Experiment gives unstrained Ta2O5 (Pmmm) a volume of 12.73 Å³/atom (diffraction). PBE gives orthorhombic Ta2O5 (space group #65) (uniaxially strained by +1.5% along [100]) a mean atomic volume of 14.2 Å³/atom.
Measurements on PdSb (P63/mmc) at ambient pressure find a volume of 20.10 Å³/atom (diffraction). PBE predicts that sudburyite (PdSb) (external pressure of 2 GPa) has a mean atomic volume of 21.1 Å³/atom.